Simulation summary

CrFeCoSi in No. 216 by PW91 (remark: doubtful) -> density of states within about 0.4 eV of the Fermi level 0.956 states/eV per atom, spin polarisation near the Fermi level -0.37 %, largest spin moment on one atom 2.230 μB
tetragonal WSi2, -3.6% biaxial strain in the (001) plane by DFT-LDA -> density of states within about 0.4 eV of the Fermi level 0.149 states/eV per atom
WIr3O8 in No. 65, P(O) (site 1 of 3), 1 out of 16 by GGA-PBE -> density of states within about 0.4 eV of the Fermi level 0.402 states/eV per atom
tetragonal Pt2Si, Zn(Si), 1 out of 8 by GGA-PBEsol -> density of states within about 0.4 eV of the Fermi level 0.268 states/eV per atom
HfTaNbC3 in No. 44, V(C) (q = 0) (site 2 of 3), 30 atoms per supercell by DFT-LDA -> density of states within about 0.4 eV of the Fermi level 0.289 states/eV per atom
ZrTa4C5 in I4/m, neutral Ta vacancy, 30-atom cell by GGA-PBE -> density of states within about 0.4 eV of the Fermi level 0.250 states/eV per atom
WSiGe in No. 65 by r²SCAN -> density of states within about 0.4 eV of the Fermi level 0.158 states/eV per atom
ordered Si0.5Ge0.375Sn0.125 in No. 156 by SCAN -> density of states within about 0.4 eV of the Fermi level 0.096 states/eV per atom
B2 BeCo by PW91 -> density of states within about 0.4 eV of the Fermi level 0.889 states/eV per atom, spin polarisation near the Fermi level -22.14 %, largest spin moment on one atom 0.207 μB
TiNb2TaSi4 in No. 25, Ti(Nb) (q = 0) (next to 6 Si and 4 Ti), 32 atoms per supercell by optB88-vdW -> density of states within about 0.4 eV of the Fermi level 0.537 states/eV per atom
Ca2CuO2Br2, Se substituting for Br in a sheet, 1 in 8 by optB88-vdW -> density of states within about 0.4 eV of the Fermi level 0.175 states/eV per atom
Fe3Sn in No. 194 by GGA-PBEsol -> density of states within about 0.4 eV of the Fermi level 0.768 states/eV per atom, spin polarisation near the Fermi level -25.50 %, largest spin moment on one atom 2.211 μB [observed: ordered moment 2.2 μB (for Fe, saturation magnetisation)]
InCu3O2 in No. 166 by PBE+rVV10L -> density of states within about 0.4 eV of the Fermi level 0.109 states/eV per atom
PtNi3Si4 in No. 146, Ge(Si) (next to 6 Ni, 1 Pt and 6 Si), 25% Ge-doped by GGA-PBE -> density of states within about 0.4 eV of the Fermi level 0.389 states/eV per atom
MoGeSi in I4mm by GGA-PBEsol -> density of states within about 0.4 eV of the Fermi level 0.195 states/eV per atom
ordered Hf1.5Ti0.5N in No. 9, Sn(Ti), 1 out of 6 by r²SCAN -> density of states within about 0.4 eV of the Fermi level 0.460 states/eV per atom
Zr10CuAuSn6 in No. 162 by GGA-PBE -> density of states within about 0.4 eV of the Fermi level 0.783 states/eV per atom, highest zone-centre vibration of the computed cell 235.1 cm⁻¹, energy of mixing from Zr5CuSn3 and Zr5AuSn3 in the P63/mcm structure -0.570 meV/atom
Ge2Si3C3Sn2 in No. 156, Sb(Sn) (3-fold site), 1 out of 6 by GGA-PBE -> density of states within about 0.4 eV of the Fermi level 0.172 states/eV per atom
ZrTi2C3 in No. 164, V(Zr) (q = 0), 24 atoms per supercell by GGA-PBE -> density of states within about 0.4 eV of the Fermi level 0.303 states/eV per atom
B1 GeC, B(C), 1 out of 16 by LAK -> density of states within about 0.4 eV of the Fermi level 0.312 states/eV per atom
MoB2 in P63/mmc, C substituting for B (site 2 of 3), 12.5% C by r2SCAN+rVV10 -> density of states within about 0.4 eV of the Fermi level 0.401 states/eV per atom
TaWMo2Se8 in No. 187 by PBE+rVV10L -> density of states within about 0.4 eV of the Fermi level 0.203 states/eV per atom
hexagonal Fe2P, Ni(Fe) (15-fold site), 8.33% Ni-doped by GGA-PBEsol -> density of states within about 0.4 eV of the Fermi level 0.902 states/eV per atom, spin polarisation near the Fermi level -39.22 %, net spin moment of the cell 15.15 μB, largest spin moment on one atom 2.143 μB
CuCo2S4 in No. 141, Ag(Cu), 1 out of 4 by GGA-PBEsol -> density of states within about 0.4 eV of the Fermi level 0.462 states/eV per atom